First-principles data

Q: What does r2SCAN+rVV10 give for FeInIrS<sub>5</sub> (iron indium iridium sulfide) (space group P-1, no. 2)?
A: The density is 6.08 g/cc, the formation energy with respect to competing phases is 139 meV per atom and the E<sub>coh</sub> is 4.30 eV/atom.

Task: estimate the r2SCAN+rVV10 result for TaFe2As3 (space group P21/m).
Answer: V/N 15.4 Å3/atom

Q: What does r2SCAN+rVV10 give for KVO<sub>3</sub> (potassium vanadium oxide) (space group Pbcm, no. 57)?
A: The calculated band gap is 3.41 eV.
In experiments on it, the band gap is 3.1 eV (powder, 295 K, diffuse reflectance).

Task: estimate the DFT (r2SCAN) result for Sc<sub>2</sub>IrO<sub>6</sub> (scandium iridium oxide) (space group P4<sub>2</sub>/mnm, no. 136).
Answer: density 5.98 g/cc and E<sub>coh</sub> 6.00 eV/atom

Task: estimate the r2SCAN+U result for Fe<sub>5</sub>O<sub>8</sub> (iron oxide) (space group P-1, no. 2).
Answer: density 5.08 g/cc and formation energy with respect to competing phases 77 meV per atom

Q: What does DFT (r2SCAN) give for CaCoN (space group P42/mmc)?
A: The bulk modulus is 109 GPa.

Task: estimate the DFT (r2SCAN) result for FrDy<sub>2</sub>AlO<sub>5</sub> (francium dysprosium aluminum oxide) (space group Pnma, no. 62) (remark: 4f moments left out).
Answer: magnetization M 0.00 μ_B/atom

Task: estimate the DFT (r2SCAN) result for Cu<sub>3</sub>AsS<sub>4</sub> (space group I-42m, no. 121).
Answer: magnetization M 0.00 μ_B/atom

Q: What does hybrid DFT (HSE06) give for SrBeI<sub>4</sub> (strontium beryllium iodide) (space group I4<sub>1</sub>/a, no. 88)?
A: The calculated min. direct gap is 4.23 eV.

Task: estimate the r2SCAN+rVV10 result for BiGa<sub>2</sub>O<sub>5</sub> (bismuth gallium oxide) (space group P2<sub>1</sub>/c, no. 14).
Answer: V/N 11.0 Å3/atom

Task: estimate the r2SCAN+rVV10 result for CdOI<sub>2</sub> (space group P2<sub>1</sub>/c, no. 14).
Answer: E<sub>f</sub> -0.67 eV/atom

Task: estimate the DFT (r2SCAN) result for a Si<sub>2</sub>O<sub>3</sub>F<sub>2</sub>(10-13) slab (space group P6mm, no. 183).
Answer: specific surface energy 0.59 J m⁻²